Simulation summary

* cubic EuTiO3: HSE06+D3 volume 11.5 Å3/atom [experiment: volume = 11.91 Å³/atom (diffraction)]
* Sr2Si5N8 (space group Pmn21): r²SCAN0 ΔEf -1.43 eV atom⁻¹
* Al: optB86b-vdW B0 78 GPa [experiment: bulk modulus = 72.2 GPa (isothermal)]
* Na2CdGe2S6 (space group Cc): SCAN volume 24.1 Å3/atom [experiment: volume = 23.99 Å³/atom (296 K, diffraction)]
* TmNi2B2C (space group I4/mmm): optB88-vdW ΔEf -0.56 eV atom⁻¹
* V2AlC MAX phase: revPBE+D3 B0 197 GPa [experiment: bulk modulus = 201 GPa (powder, synchrotron X-ray diffraction in diamond-anvil cell)]
* alpha-BeH2 (space group Ibam, No. 72): GGA-PBEsol elastic stiffness c33 93.7 GPa, elastic stiffness c44 32.3 GPa, elastic stiffness c66 25.8 GPa
* C15 ZrZn2 (space group Fd-3m, No. 227): vdW-DF-cx μ_spin(Zr) 0.49 μB
* rhombohedral perovskite LaAlO3: vdW-DF3-opt2 volume 10.9 Å3/atom [experiment: volume = 10.85 Å³/atom (diffraction)]
* 1T-SnSe2 (space group P-3m1, No. 164): revPBE+D3 lattice parameter a 3.825 Å, lattice parameter c 5.859 Å [experiment: a = 3.807, c = 6.128 Å (diffraction)]
* cubic KTaO3: SCAN volume 12.6 Å3/atom [experiment: volume = 12.69 Å³/atom (298 K, diffraction)]
* Bi2ZnB2O7 (space group Pba2, No. 32): SCAN elastic stiffness c33 182 GPa, elastic stiffness c44 58.6 GPa, elastic stiffness c66 49.1 GPa